formula, symmetry, case, method, remark, result, experiment
Sc3GeN, "Pm-3m, #221", -, LDA, -, volume 15.6 Å³ per atom, -
SrNbSe3, "Pm-3m, #221", -, HSE06, without LO-TO splitting, highest zone-center phonon frequency 253 cm⁻¹, -
InPb2, "I4/mmm, #139", -, MACE-MPA-0 (machine-learned potential), -, volume 30.2 Å³ per atom, -
YHfFe2CGe2, "Cm, #8", under 7.5 GPa pressure, SG4, -, density of states within about 0.2 eV of the Fermi level 0.497 states/eV per atom, -
W2Ru5Al, Amm2, -, r²SCAN+rVV10, -, volume 14.0 Å³ per atom, -
C3H7NO2, P-1, at 1 GPa, r²SCAN+D3(BJ), -, volume 8.1 Å³ per atom, C3H7NO2 (P-1) at ambient pressure: volume 9.91 Å³/atom (diffraction)
Zr2V2C3N, "R-3m, #166", -, PBEsol, -, formation energy -0.77 eV per atom, -
W6PtCu, "P4/mmm, #123", -, r2SCAN, -, density of states within about 0.2 eV of the Fermi level 0.555 states/eV per atom, -
GeS2, "I-42d, #122", biaxially strained by +1% in the (100) plane, MACE-MPA-0 (machine-learned potential), -, "energy relative to the unstrained cell 0.901 meV/atom; mean in-plane stress, positive in tension 0.564 GPa", -
Y2SSe2, "R3m, #160", -, r²SCAN+rVV10, -, mean electron effective mass 0.72 electron masses, -
Y4BiS3, I4/mmm, -, PET-OMat-S (machine-learned potential), -, shear modulus (Hill average) 35.51 GPa; Young's modulus (Hill average) 92.39 GPa; elastic constant C11 181.9 GPa; elastic constant C12 21.69 GPa; elastic constant C13 24.11 GPa; elastic constant C33 191.9 GPa, -
K4SnPb3Br12, "I4/m, #87", -, HSE06, -, calculated band gap 2.24 eV, -
NiHf, "Pm-3m, #221", lattice fixed to that of NiTi, LDA, -, bulk modulus 334 GPa, -
FeCo3Pd3, Imm2, at 8 GPa, EAM (force field), -, volume 12.4 Å³ per atom, -
rock-salt SnSe, "Fm-3m, #225", under 2 GPa pressure, B3PW91, -, volume 26.4 Å³ per atom, SnSe (Fm-3m) at ambient pressure: volume 27.27 Å³/atom (diffraction)
Ca2AlNbO6, "Fm-3m, #225", -, PBEsol, -, shear modulus (Hill average) 109.0 GPa; Young's modulus (Hill average) 273.5 GPa; elastic constant C11 342.3 GPa; elastic constant C12 107.7 GPa; elastic constant C44 103.7 GPa, -
K6AsBi, "P-6m2, #187", -, PBEsol, -, lowest optical phonon at the zone centre (negative if imaginary) 36.24 cm⁻¹, -
RhPdAs, "P-62m, #189", +2% [0001] uniaxial strain, r2SCAN, -, "density of states within about 0.2 eV of the Fermi level 0.266 states/eV per atom; energy relative to the unstrained cell 2.272 meV/atom; uniaxial stress, positive in tension 2.583 GPa", -
FeRhAl2, "P4/mmm, #123", -, HSE06, doubtful: it includes the strain energy of another functional's geometry, formation energy -0.62 eV per atom, -
Sr2ScNbO6, "C2/m, #12", -, HSE06, -, formation energy -3.30 eV per atom, -
RbAuC2, "P4/mmm, #123", -, PBEsol, -, formation energy 0.27 eV per atom, -
La3Li2Sn2, "Immm, #71", biaxially strained by -2.4% in the (001) plane, r2SCAN, -, longest distance from Sn to its first shell of neighbours 2.701 Å; strain normal to the (001) plane 2.387 %, -
Ni4Cu5Al3, "P3m1, #156", -, r2SCAN, -, density of states within about 0.4 eV of the Fermi level 0.454 states/eV per atom, -
C7H6Cl4N2O2, "Cc, #9", under 8 GPa pressure, LDA, -, hole mass (harmonic mean over directions) 4.877 m_e, -